compound, space group, case, method, remark, highest Γ-point phonon frequency [cm^-1], observed
antifluorite dimagnesium germanide, -, -, MACE-MPA-0 (machine-learned potential), without LO-TO splitting, 231, -
Ga3P2As, "P3m1, No. 156", -, DFT (LDA), without LO-TO splitting, 376, -
InGa2N3, "I-4m2, No. 119", (001)-plane biaxial strain: +2%, CHGNet 0.3.0 (machine-learned potential), without LO-TO splitting, 542, -
PbGe3, "Cmcm, No. 63", -, DFT (LDA), without LO-TO splitting, 262, -
VAl2, "P6/mmm, No. 191", -, revPBE, without LO-TO splitting, 391, -
cubic strontium titanium trioxide, -, (001)-plane biaxial strain: -1.6%, DFT-PBE, without LO-TO splitting, 544, "unstrained SrTiO3 (cubic perovskite, Pm-3m): highest zone-centre phonon 546.1 cm⁻¹ (single crystal, 300 K, FTIR reflectivity)"
CsCl-type potassium bromide, -, fixed TlBr cell, DFT-PBEsol, without LO-TO splitting, 96, "KBr (Fm-3m): highest zone-centre phonon 115 cm⁻¹ (film, far-infrared transmission)"
TaNb3N4, Pmmm, -, MACE-MPA-0 (machine-learned potential), without LO-TO splitting, 556, -
Ag2PdO2, "Immm, No. 71", pressurized to 4 GPa, WC, without LO-TO splitting, 488, -
PtSeTe, "P3m1, No. 156", -, r2SCAN+rVV10, without LO-TO splitting, 194, -
wurtzite indium monoarsenide, -, (0001)-plane biaxial strain: +2%, SevenNet-0 (machine-learned potential), without LO-TO splitting, 185, "InAs (P63mc): highest zone-centre phonon 217.2 cm⁻¹ (nanostructure, 78 K, Raman scattering)"
Ni2InSb, "Pmn21, No. 31", -, PET-OMat-S (machine-learned potential), without LO-TO splitting, 222, -
LiGa, "Fd-3m, No. 227", -, SevenNet-l3i5 (machine-learned potential), without LO-TO splitting, 336, -
rock-salt zirconium(III) nitride, -, -, DFT (LDA), without LO-TO splitting, 515, -
4H-Ge, P63/mmc, +2% biaxial strain in the (0001) plane, Tersoff (force field), without LO-TO splitting, 323, unstrained Ge (Fd-3m): highest zone-centre phonon 301 cm⁻¹ (Raman spectroscopy)
Ga4As3Sb, "Amm2, No. 38", fixed Ga4P3Sb cell, DFT-PBEsol, without LO-TO splitting, 288, -